Calculated properties

RbLiMgTe2 [No. 119]
functional: optPBE-vdW
average volume per atom: 32.6 Å³/atom

Ti2AlN [No. 194], +1% (0001) biaxial strain
functional: DFT (r2SCAN)
average volume per atom: 13.2 Å³/atom

CuZn2AlS4 [No. 121]
functional: hybrid DFT (HSE06)
computed band gap: 3.10 eV

ordered Cs0.25K0.25Rb0.5LiTe [No. 107], -0.75% (001) biaxial strain
functional: DFT-PBEsol
energy difference ΔE with respect to the unstrained lattice: 0.376 meV/atom
average in-plane stress (tensile positive): -0.257 GPa

ZnAlSiN3 [No. 4]
functional: optB88-vdW
remark: doubtful: it includes the strain energy of another functional's geometry
formation energy: -1.21 eV/atom

PtPd2In [P4/mmm]
functional: DFT (LDA)
average volume per atom: 15.3 Å³/atom

2H-barium nickel trioxide [No. 194], +1% (0001) biaxial strain
functional: DFT (r2SCAN)
lowest Γ-point phonon frequency excluding acoustic modes (imaginary reported as negative): 27.18 1/cm
direction-averaged optical dielectric constant: 5.484
polarization-averaged long-wavelength refractive index: 2.342

ordered Cs0.5Rb0.5NaS [No. 99]
functional: DFT-PBEsol
εs: 9.3

zinc tungsten oxide [No. 88]
functional: PET-OMat-S (machine-learned potential)
average volume per atom: 11.7 Å³/atom
observed: ZnWO4 (P2/c): volume 11.03 Å³/atom (diffraction)

Sr2SnO3F2 [P4/nmm]
functional: DFT-PBEsol
lowest Γ-point phonon frequency excluding acoustic modes (imaginary reported as negative): 25.90 1/cm
direction-averaged optical dielectric constant: 3.354
polarization-averaged long-wavelength refractive index: 1.831
optical birefringence (extraordinary minus ordinary): -0.080

AgGeP [R3m]
functional: DFT (r2SCAN)
remark: without LO-TO splitting
highest-frequency Γ mode without LO–TO splitting: 428 1/cm

SrAg2S2 [P-3m1]
functional: hybrid DFT (HSE06)
average volume per atom: 22.4 Å³/atom

In3Sc2Os [No. 123]
functional: vdW-DF3-opt1
formation energy: -0.33 eV/atom

CdI2-type silicon(IV) sulfide
functional: r2SCAN+D4
average volume per atom: 18.3 Å³/atom
observed: SiS2 (I-42d): volume 21.34 Å³/atom (diffraction)

CuGaI4 [I-4], on the lattice of CuAlI4
functional: r2SCAN+D3(BJ)
computed band gap: 1.91 eV

NbWTiC3 [No. 156], lattice fixed to that of NbWSiC3
functional: DFT-PBEsol
density of states within about 0.2 eV of the Fermi energy: 0.443 states/eV per atom